Computed values

| formula | symmetry | system | experiment | functional | remark | result |
|---|---|---|---|---|---|---|
| B4CCl6O | #160 | external pressure of 0.5 GPa | - | rev-vdW-DF2 | doubtful | hole effective mass (harmonic mean over directions) 5.435 m₀ |
| Ag3In | I4/mmm | -0.8% uniaxial strain along [001] | - | GGA-PBEsol | - | mean density of states in a window of roughly ±0.2 eV centred on E_F 0.284 states/eV per atom; average Fermi velocity 12.98 10⁵ m/s; strain energy per atom 0.055 meV per atom; axial stress under uniaxial loading (tensile positive) -0.292 GPa |
| Fe4Pd4Ni5 intermetallic | #87 | - | - | EAM (force field) | - | elastic stiffness c44 79.55 GPa; VRH Poisson's ratio 0.368; polycrystalline P-wave velocity 4.655 km/s; polycrystalline transverse sound velocity 2.125 km/s; Debye temperature from elastic constants 307.0 K |
| C3H6N8 | #2 | external pressure of 1 GPa | C3H6N8 (P-1) at ambient pressure: volume 8.57 Å³/atom (150 K, diffraction) | PET-OMAD-S+D3(BJ) (machine-learned potential) | - | mean atomic volume 7.8 Å³/atom |
| Sc3Pt2In intermetallic | #123 | - | - | MN12-SX | - | mean density of states in a window of roughly ±0.2 eV centred on E_F 0.375 states/eV per atom |
| iron cobalt silicide Fe3CoSi4 | #146 | - | - | vdW-DF-cx | doubtful: it includes the strain energy of another functional's geometry | ΔH_f -0.58 eV atom⁻¹ |
| AsBiP4Y6 | #12 | ε_[001] = +1.6%, uniaxial | - | mBEEF | - | theoretical E_g 0.00 eV |
| MnFe3In4 intermetallic | #123 | - | - | DFT-LDA | doubtful: it relaxed to a cell whose proportions differ from the given one's by over 8% | mean density of states in a window of roughly ±0.2 eV centred on E_F 1.308 states/eV per atom; near-E_F spin polarization -58.68 %; Hill shear modulus 39.31 GPa; Hill Young's modulus E_H 104.4 GPa; elastic stiffness c11 130.8 GPa; elastic stiffness c12 85.14 GPa |